1. hexagonal As6 Co1 Te2 [P-62m, no. 189]: r2SCAN meta-GGA lowest q = 0 optical phonon frequency ν_opt (minus sign if imaginary) -110.0 cm-1
2. tetragonal Fe2 Mn1 [I4/mmm, no. 139]: MACE-MPA-0 (machine-learned potential) (remark: without LO-TO splitting) highest-frequency Γ mode without LO–TO splitting 180 cm-1
3. half-Heusler ScNiSb: MACE-MPA-0 (machine-learned potential) (remark: without LO-TO splitting) highest-frequency Γ mode without LO–TO splitting 234 cm-1
4. orthorhombic Au1 I1 Te2 [Pmma, no. 51], (010) biaxial strain, ε = +3%: DFT (PBEsol) (remark: doubtful) electronic density of states near the Fermi level (within about 0.2 eV) 0.108 states/eV per atom
5. tetragonal Ba1 Ca1 O6 Zr2 [P4/mmm, no. 123]: DFT (PBEsol) mass density 5.340 g/cc, average nearest-neighbour interatomic distance 2.227 angstrom, lattice parameter a 4.139 angstrom, unit-cell parameter c 8.274 angstrom, average distance from the Zr site to its 6 nearest neighbors 2.069 angstrom
6. monoclinic Al8 Ga1 In1 P10 [Cm, no. 8], in the InGaAl8As10 lattice: DFT (PBE) average nearest-neighbour interatomic distance 2.481 angstrom, average distance from the P site to its 4 nearest neighbors 2.503 angstrom
7. tetragonal Co3 Fe3 Ni4 [P4mm, no. 99], +2% [001] uniaxial strain: DFT (PBEsol) (remark: doubtful) net spin moment 1.01 μB/atom [experimental value: unstrained Co3 Fe3 Ni4 (alloy, Fm-3m): saturation moment per atom = 1.459 μB (saturation magnetisation from 60-300 K extrapolated to 0 K)]
8. Cl6 Na1 Nb1, isolated sheet, biaxial in-plane strain ε = +3%: DFT (PBE) computed band gap 2.38 eV